DFT results

Formula; Space group; Case; Method; Remark; Result; experiment
BaMnNiP2; I-4m2, no. 119; chromium replacing manganese (CrMn), 1/5 substitution; HSE06 hybrid DFT; -; density of states within about 0.4 eV of the Fermi energy 0.275 states/eV per atom; -
Ca3Y3AgS8; R-3m; neutral S vacancy (6-fold site), 30-atom cell, from the pure elements; DFT (PBEsol); -; defect formation enthalpy ΔH_f 4.77 eV; -
TiIrAu; C2/m; (100) surface, 8.7 Å film; r2SCAN meta-GGA; -; vacuum work function 4.77 eV; -
NiGeO3; R-3, no. 148; (0001)-oriented surface, 9.1 Å thick film; CHGNet 0.3.0 (machine-learned potential); -; surface energy per unit area 0.61 J m-2; -
Mn2Fe3Ni5; P2/m; -; vdW-DF; doubtful: the cells may be in different spin or electronic states, so their differences needn't come from the stated change; density of states within about 0.4 eV of the Fermi energy 1.069 states/eV per atom; -
TiHg2Cd; P4/mmm; neutral Cd vacancy, 32-atom cell, from the pure elements; DFT (PBEsol); -; defect formation enthalpy ΔH_f 1.03 eV; -
GaAlAsSb; R3m; (11-20) surface, 10.4 Å film; HSE06 hybrid DFT; -; IP 5.23 eV; -
Hf2AsP; R3m, no. 160; (11-20)-oriented surface, 10.9 Å thick film; mBEEF; -; density of states within about 0.2 eV of the Fermi energy 0.453 states/eV per atom; -
Hf2NiCu3Al2; P3m1, no. 156; (11-20)-oriented surface, 10.4 Å thick film; HSE06 hybrid DFT; doubtful: it includes the strain energy of another functional's geometry; surface energy per unit area 2.07 J m-2; -
LiLa2RuO6; C2/m; Re substituting for Ru, 1 in 4; r2SCAN meta-GGA; not the ground state; "net spin magnetisation per cell 7 μ_B; maximum site-projected spin moment 1.603 μ_B"; -
FePtPd2Ni12; Pmm2, no. 25; -; r2SCAN+rVV10; -; "density of states within about 0.4 eV of the Fermi energy 1.156 states/eV per atom; spin polarization near the Fermi level -74.76 %; maximum site-projected spin moment 3.234 μ_B"; -
LuPO4; I41/a, no. 88; neutral lutetium-site vacancy (VLu), supercell of 24 atoms; DFT (PBEsol); -; "computed widest gap in the density of states around E_F 5.763 eV; computed HOMO-LUMO energy gap ΔE_HL 0.000 eV"; undoped LuPO4 (I41/amd): optical gap 8.6 eV (host exciton creation energy)
Zr2WCr2Mo; C2/m, no. 12; -; r2SCAN meta-GGA; -; "density of states within about 0.4 eV of the Fermi energy 0.660 states/eV per atom; enthalpy of mixing ΔH_mix from the R-3m end members Zr2WMo3 and Zr2WCr3 10.12 meV per atom"; -
MgTiCu4In2; P4/mmm; Pt substituting for Cu, 1 in 16; PET-OMat-S (machine-learned potential); -; substitutional energy -1.31 eV; -
beta-Sn3N4; P63/m, no. 176; -; DFT (PBEsol); -; volume 16.6 Å^3/atom; -
In5GaN4As2; P1, no. 1; phosphorus replacing arsenic (PAs) (next to 1 Ga and 3 In), 1/4 substitution; DFT (PBEsol); -; density of states within about 0.4 eV of the Fermi energy 0.071 states/eV per atom; -
Nb2Sn3S10; C2/m, no. 12; -; HSE06+D3(BJ); -; computed bandgap energy 0.45 eV; -
Sc4CN; C2/m, no. 12; (0 1 0)-oriented surface, 6.5 Å thick film; r2SCAN meta-GGA; -; surface energy per unit area 1.94 J m-2; -
Pt5Zn2Al; Pbam, no. 55; (1 0 0)-oriented surface, 13.5 Å thick film; HSE06 hybrid DFT; doubtful: it includes the strain energy of another functional's geometry; surface energy per unit area 1.91 J m-2; -
Mg2Sc6O; Fm-3m, no. 225; (1 1 1)-oriented surface, 5.2 Å thick film; r2SCAN meta-GGA; -; "average nearest-neighbor distance 2.413 Å; slab thickness d between the centres of the outermost atoms 2.617 Å; shortest interatomic distance d_min 2.201 Å"; -
WTiMo2S8; P3m1; neutral S vacancy (site 7 of 8), 36-atom cell; r2SCAN+D3(BJ); -; density of states within about 0.4 eV of the Fermi energy 0.187 states/eV per atom; -
Cd2Zn2S3Te; Pm, no. 6; neutral cadmium-site vacancy (VCd) (next to 4 S), 32-atom host supercell, chemical potentials taken from the elemental phases; r2SCAN+SOC; doubtful: it includes the strain energy of another functional's geometry; defect formation enthalpy ΔH_f 3.67 eV; -
ZrNiZn3; P-1, no. 2; -; r2SCAN+rVV10; -; density of states within about 0.4 eV of the Fermi energy 0.522 states/eV per atom; -
CrAl12; Im-3, no. 204; (0 0 1)-oriented surface, 7.5 Å thick film; r2SCAN meta-GGA; -; "average nearest-neighbor distance 2.655 Å; slab thickness d between the centres of the outermost atoms 6.318 Å; shortest interatomic distance d_min 2.632 Å"; -
CaScSe2; P4/nmm, no. 129; (1 0 0)-oriented surface, 7.9 Å thick film; HSE06 hybrid DFT; -; computed bandgap energy 0.00 eV; -
Li2IrBr6; P-31m, no. 162; -; vdW-DF2; -; volume 27.0 Å^3/atom; -
TaRuRhGe; I-4m2; (100) surface, 4.0 Å film; HSE06 hybrid DFT; doubtful: it includes the strain energy of another functional's geometry; surface energy per unit area 2.45 J m-2; -
HfTi4C5; C2/m, no. 12; (1 0 0)-oriented surface, 8.9 Å thick film; HISS; doubtful: it includes the strain energy of another functional's geometry; surface energy per unit area 4.50 J m-2; -
Cd7ZnS8; Amm2, no. 38; -; DD-r2SCANH; -; "computed widest gap in the density of states around E_F 2.698 eV; computed HOMO-LUMO energy gap ΔE_HL 2.698 eV"; -
KH4MnO2Cl3; P-1, no. 2; fluorine replacing oxygen (FO) (site 2 of 2), 1/8 substitution; HSE06 hybrid DFT; -; "computed widest gap in the density of states around E_F 2.759 eV; computed HOMO-LUMO energy gap ΔE_HL 1.083 eV; net spin magnetisation per cell 19 μ_B; maximum site-projected spin moment 4.412 μ_B"; -
NbW3Se8; Imm2, no. 44; iron replacing tungsten (FeW) (site 1 of 2), 1/6 substitution; rVV10; -; substitutional energy 0.63 eV; -
ZrCuGe; Pnma, no. 62; (0 0 1)-oriented surface, 3.7 Å thick film; HSE06 hybrid DFT; -; vacuum work function 3.38 eV; -